Calculated properties

[HISS] SrPd₆Si₄ [P6̄m2, #187], Pt on the Pd site (PtPd) (12-fold site), sublattice concentration 1/18: average DOS within approximately ±0.4 eV of the Fermi level = 0.281 states/eV per atom
[GGA-PBEsol] Cu3Au-type VPt₃: net magnetic moment μ = 0.31 μB per atom [observed: saturation moment per atom = 0.0253 μB (Cu3Au type, atomically ordered)]
[GGA-PBEsol] NbW₄Mo (0 1 0) surface [Amm2, #38], 7.9 Å thick film: E_surf = 3.97 J/m2
[HSE06 hybrid DFT] TiMo₂Ga₂ (1 0 0) surface [P4/mbm, #127], 6.7 Å thick film (remark: doubtful: it includes the strain energy of another functional's geometry): E_surf = 2.89 J/m2
[r2SCAN meta-GGA] rock salt uranium arsenide (0 0 1) surface, 8.5 Å thick film: net magnetic moment μ = 1.30 μB per atom
[MACE-MPA-0 (machine-learned potential)] GeS2 [Fdd2]: ΔH_f = -0.34 eV per atom [observed: GeS2 (P21/c): formation enthalpy = -125 kJ/mol (at 298 K, by fluorine bomb calorimetry)]
[r2SCAN meta-GGA] Cu2In2SiS6 [Cc], neutral Cu vacancy (site 2 of 2), 44-atom cell: total spin moment per cell = 0.999 μ_B, largest on-site spin moment = 0.191 μ_B
[r2SCAN meta-GGA] Ga5Al2Sb7 [I-4m2], As substituting for Sb (site 4 of 4), 1 in 14: substitution energy E_sub = -0.25 eV
[HSE06 hybrid DFT] Sc7In [Fm-3m], Lu substituting for Sc (next to 2 In and 10 Sc), 1 in 28: substitution energy E_sub = 0.07 eV
[BEEF-vdW] Ca₂Zn₃Ga₄Sn [C222, #21], In on the Zn site (InZn) (8-fold site), sublattice concentration 1/9: average DOS within approximately ±0.4 eV of the Fermi level = 0.270 states/eV per atom
[r2SCAN meta-GGA] MgMn₂F₆ (101̄1) surface [R3̄, #148], 9.2 Å thick film: E_vac − E_VBM = 6.03 eV
[r2SCAN meta-GGA] Sr5Bi2O2 [P4/mmm], S substituting for O, 1 in 8: a-axis lattice constant = 5.165 Å, unit-cell edge length c = 10.08 Å, average distance from the dopant site to its 5 nearest neighbors = 2.825 Å, lattice volume change on a per-atom basis = 3.223 %
[HSE06 hybrid DFT] HfTi₄C₂N₃ (1 1 0) surface [I4mm, #107], 8.6 Å thick film: WF = 2.92 eV
[PET-OMAD-S (machine-learned potential)] Ag₂SiSTe₂ [Cmc2₁, #36]: bulk modulus B_0 = 46 GPa
[HISS] LiBaBi [P4/nmm], (100) surface, 12.4 Å film: E_vac − E_CBM = 1.86 eV
[r2SCAN meta-GGA] tungsten diarsenide (WAs₂) [C2/m, #12]: average DOS within approximately ±0.2 eV of the Fermi level = 0.360 states/eV per atom
[vdW-DF2] ZrTi₆Sn₄ [C2/m, #12], Al on the Sn site (AlSn) (12-fold site), sublattice concentration 1/12 (remark: doubtful: it includes the strain energy of another functional's geometry): substitution energy E_sub = -0.05 eV
[PBEsol+U] NpSeO₅, 2D sheet: largest on-site spin moment = 0.762 μ_B
[HSE06 hybrid DFT] CaMg6VO8 [P4/mmm], neutral Mg vacancy (site 3 of 3), 32-atom cell, from the pure elements: defect formation enthalpy ΔH_f = 3.26 eV
[HSE06 hybrid DFT] Cu3Au-type PdCu₃, Ru on the Pd site (RuPd), sublattice concentration 1/8: average DOS within approximately ±0.4 eV of the Fermi level = 0.299 states/eV per atom
[r2SCAN meta-GGA] CsTl₂NbTeSe₃ [Cm, #8]: harmonic average of the effective mass of holes over crystal directions = 0.500 m_0, CsTl₂NbTe₄–CsTl₂NbSe₄ mixing energy (I4̄2m endmembers as reference) = -4.648 meV/atom
[r2SCAN meta-GGA] barium azide (BaN₆) [P2₁/m, #11], (0 1 0)-oriented surface, 10.8 Å thick film: E_surf = 0.34 J/m2
[DFT-LDA] spinel MnNi₂O₄ (remark: doubtful: it includes the strain energy of another functional's geometry): ΔH_f = -1.28 eV per atom
[HSE06+D3] ZrWMoS6 [Cm], sheet, 2 layers: theoretical E_g^dir = 0.925 eV
[HSE06 hybrid DFT] AgInSe₂O₈ [C2/m, #12], F on the O site (FO) (site 2 of 3), sublattice concentration 1/32: theoretical widest gap in the density of states around E_F = 1.607 eV, theoretical ε(lowest unoccupied) − ε(highest occupied) = 1.560 eV, total spin moment per cell = 1 μ_B, largest on-site spin moment = 0.446 μ_B
[r²SCAN+SOC] HfMoGe [P31m, #157], Zr on the Hf site (ZrHf), sublattice concentration 1/9: average DOS within approximately ±0.4 eV of the Fermi level = 0.814 states/eV per atom
[GGA-PBEsol] V₃Ga₂ (1 0 0) surface [P4/mbm, #127], 6.5 Å thick film: E_surf = 2.62 J/m2
[r²SCAN+D3(BJ)] Hf3Pt2Se10 [C2/m], I substituting for Se (site 5 of 5), 5% I (remark: doubtful: the cells may differ in a second way, such as a distortion that only some of them made, so their differences needn't come from the stated change): theoretical widest gap in the density of states around E_F = 0.220 eV
[r²SCAN+SOC] CsCl₂ (1 0 0) surface [I4/mmm, #139], 9.4 Å thick film: E_surf = 0.24 J/m2
[rVV10] HfSnPtS₆ [P312, #149]: ΔH_f = -0.82 eV per atom
[HSE06 hybrid DFT] Mg₂BeHg₉S₆Te₆ [Cm, #8] (remark: doubtful: the k-mesh, or the interpolation on it, may be too coarse): theoretical VBM–CBM gap = 0.18 eV
[HSE06 hybrid DFT] FePd₂Ni₇ [P2/m, #10], Cu on the Pd site (CuPd), sublattice concentration 1/6 (remark: doubtful: it includes the strain energy of another functional's geometry): substitution energy E_sub = 0.36 eV